{"compound": "CsLiTeCl₆", "space_group": "P312", "system": "P = 8 GPa", "method": "DFT-PBEsol", "calculated direct band gap [eV]": 2.171}
{"compound": "Sc₂InN₃", "space_group": "I4/mmm", "system": "P = 5 GPa", "method": "DFT-HSE06", "calculated direct band gap [eV]": 1.624}
{"compound": "magnesium hexafluorotitanate", "space_group": "C2/m", "method": "DD-RSH-CAM", "calculated direct band gap [eV]": 11.77}
{"compound": "La6MoS12", "space_group": "R-3", "method": "DFT-r2SCAN", "calculated direct band gap [eV]": 0.684}
{"compound": "CdHg₃Te₄", "space_group": "Pmm2", "method": "DFT-HSE06", "calculated direct band gap [eV]": 0.255}
{"compound": "hollandite titanium dioxide", "space_group": "I4/m", "method": "DFT-PBEsol", "calculated direct band gap [eV]": 2.695, "experimental value": "TiO2 (anatase, I41/amd): smallest direct gap 3.98 eV (experiment quoted from earlier work)"}
{"compound": "Pb₂Zn₂SSe₃", "space_group": "Pm", "system": "cell parameters taken from Pb₂Cd₂SSe₃", "method": "DFT-HSE06", "calculated direct band gap [eV]": 0.931}
{"compound": "aluminum nitride", "space_group": "F-43m", "system": "-1% biaxial strain parallel to (001)", "method": "HSE03", "calculated direct band gap [eV]": 5.400, "experimental value": "AlN (F-43m): smallest direct gap 5.93 eV (film, spectroscopic ellipsometry)"}
{"compound": "InGaF₆", "space_group": "R-3", "method": "HLE17", "calculated direct band gap [eV]": 5.902}
{"compound": "CuHg₂GaTe₄", "space_group": "I-42m", "method": "r2SCAN0", "calculated direct band gap [eV]": 1.288}
{"compound": "KPtO₆I", "space_group": "P312", "system": "-0.75% biaxial strain parallel to (11-20)", "method": "DFT-HSE06", "calculated direct band gap [eV]": 3.917}
{"compound": "GeSi5C2", "space_group": "Pmm2", "system": "+1.2% uniaxial strain along [100]", "method": "DFT-HSE06", "remark": "doubtful", "calculated direct band gap [eV]": 0.407}
{"compound": "gallium antimonide", "system": "-2% biaxial strain parallel to (001)", "method": "M06-SX", "calculated direct band gap [eV]": 1.151, "total energy per atom referenced to zero strain [meV per atom]": 7.525, "average in-plane stress (tensile positive) [GPa]": -1.988, "experimental value": "unstrained GaSb (zincblende, F-43m): band gap 0.81 eV (4 K)"}
{"compound": "LiScSTe", "space_group": "P3m1", "method": "HISS", "calculated direct band gap [eV]": 2.707, "harmonic mean of the directional hole effective masses [m_0]": 0.336, "Hill-averaged shear modulus GH [GPa]": 18.59, "Young's modulus (Voigt–Reuss–Hill average) [GPa]": 49.36, "C11 [GPa]": 96.79, "C12 [GPa]": 30.74}
{"compound": "yttrium sulfide", "space_group": "C2/c", "system": "cell parameters taken from Sc₂S₃", "method": "DFT-HSE06", "calculated direct band gap [eV]": 1.987, "experimental value": "unstrained Y2S3 (monoclinic, P21/m): band gap 2.58 eV"}
{"compound": "Cd6SeTe5", "space_group": "Pmm2", "method": "r2SCAN0", "calculated direct band gap [eV]": 2.288}
{"compound": "rubidium niobate", "space_group": "R3m", "method": "LDA (VWN)", "calculated direct band gap [eV]": 3.631}
{"compound": "monoclinic indium germanate", "system": "[100]–[010] shear strain: +1.2%", "method": "SCAN+rVV10", "calculated direct band gap [eV]": 2.641, "experimental value": "unstrained In2Ge2O7 (C2/m): band gap 4.43 eV"}
{"compound": "HgGa₄P₄S", "space_group": "R3m", "method": "SCAN", "calculated direct band gap [eV]": 1.482}
{"compound": "NaTaN₂", "space_group": "R-3m", "system": "P = 7.5 GPa", "method": "DFT-PBEsol", "calculated direct band gap [eV]": 1.900}
{"compound": "HfZr₂S₅Se", "space_group": "P3m1", "method": "DFT (LDA)", "calculated direct band gap [eV]": 0.927}
{"compound": "CsYSnCl6", "space_group": "P312", "system": "-2.25% biaxial strain in the (0001) plane", "method": "r2SCAN+SOC", "calculated direct band gap [eV]": 4.161}
{"compound": "MgZnSe₂", "space_group": "R3m", "system": "+3% equibiaxial strain in (0001), other strain components zero", "method": "DFT-HSE06", "calculated direct band gap [eV]": 2.416}
{"compound": "Ge₂STe₃", "space_group": "Cm", "method": "HISS", "calculated direct band gap [eV]": 1.048}
{"compound": "GaB2As2Sb", "space_group": "P3m1", "method": "PBEsol+SOC", "calculated direct band gap [eV]": 0.189}
{"compound": "loellingite iron diarsenide", "system": "P = 8 GPa", "method": "HSEsol", "remark": "doubtful: the k-points may have missed a band edge, or a crossing of bands", "calculated direct band gap [eV]": 1.658}
{"compound": "CaTl2O2", "space_group": "R-3m", "method": "HSEsol", "calculated direct band gap [eV]": 2.302}
{"compound": "RbAlIn₂I₆", "space_group": "R3", "method": "HISS+SOC", "calculated direct band gap [eV]": 2.793}
{"compound": "cubic inverse perovskite Ca₃GeO", "method": "B3PW91", "calculated direct band gap [eV]": 0.938, "experimental value": "Ca3GeO (Imma): optical gap 0.8 eV (from a Tauc plot for a direct gap, at room temperature, by diffuse reflectance, on a pressed powder)"}
{"compound": "Y₂Ag₂Se₃S", "space_group": "Cm", "system": "P = 4 GPa", "method": "DFT-HSE06", "calculated direct band gap [eV]": 2.359}
{"compound": "Cs₂RbInF₆", "space_group": "Fm-3m", "method": "DFT-PBEsol", "calculated direct band gap [eV]": 5.653}
{"compound": "Rb₂Na₂ThO₄", "space_group": "C2/m", "method": "DD-r2SCANH", "calculated direct band gap [eV]": 4.923}